{"compound": "Li₂GeO₃", "space_group": "Cmc2₁", "method": "rev-vdW-DF2", "lattice constant a [Å]": 9.632, "unit-cell edge length b [Å]": 5.478, "lattice parameter c [Å]": 4.894, "measured": "a = 9.634, b = 5.481, c = 4.843 Å (diffraction, on the paper's own axes)"}
{"compound": "hcp Dy", "space_group": "P6₃/mmc", "method": "MS2", "lattice constant a [Å]": 3.562, "lattice parameter c [Å]": 5.541, "measured": "a = 3.59, c = 5.65 Å (hexagonal)"}
{"compound": "CaAl4O7", "space_group": "C2/c", "method": "PBE", "computed Eg [eV]": 4.0}
{"compound": "monoclinic WO₂", "method": "PBE0", "net magnetization [Bohr magnetons per atom]": 0.0}
{"compound": "InNbO4", "space_group": "P2/c", "method": "PBE0", "computed Eg [eV]": 5.6}
{"compound": "NiNb₂O₆", "space_group": "Pbcn", "method": "r2SCAN+U", "lattice constant a [Å]": 14.085, "unit-cell edge length b [Å]": 5.701, "lattice parameter c [Å]": 5.021, "measured": "a = 14.023, b = 5.677, c = 5.018 Å (columbite, orthorhombic, 300 K, Pbcn setting, powder XRD, on the paper's own axes)"}
{"compound": "CeNi2Al3", "space_group": "P6/mmm", "method": "RPBE", "formation enthalpy [eV per atom]": -0.6}
{"compound": "alpha-Hf", "method": "LAK", "longitudinal acoustic velocity (vL) [km s⁻¹]": 4.00, "vT [km s⁻¹]": 2.31, "characteristic Debye temperature Θ [K]": 267, "measured": "longitudinal speed of sound 3840 m/s (polycrystal), transverse speed of sound 2000 m/s, or 2 km/s (hcp), Debye temperature 252 K (99.96% purity)"}
{"compound": "CsCdAuS2", "space_group": "Cmme", "method": "PBE+D3", "formation enthalpy [eV per atom]": -0.7}
{"compound": "infinite-layer LaNiO₂", "method": "revTPSS", "modulus of elasticity in shear (isotropic) [GPa]": 72.6, "polycrystalline elastic modulus E [GPa]": 189, "isotropic Poisson's ratio": 0.301, "elastic modulus C11 [GPa]": 319, "elastic modulus C12 [GPa]": 127, "elastic modulus C13 [GPa]": 77.9}
{"compound": "Cs₂HgSn₃Se₈", "space_group": "P2₁2₁2₁", "method": "revPBE", "remark": "it relaxed far from the starting structure", "lattice constant a [Å]": 8.358, "unit-cell edge length b [Å]": 15.017, "lattice parameter c [Å]": 19.449, "measured": "a = 7.92, b = 12.666, c = 18.538 Å (293 K, diffraction, on the paper's own axes)"}
{"compound": "orthorhombic I", "space_group": "Cmce", "method": "r2SCAN+D3", "remark": "of the electrons alone, at long wavelengths", "refraction index": 3.19, "linear birefringence": 2.52, "measured": "refractive index 3.34 (at 1800 nm)"}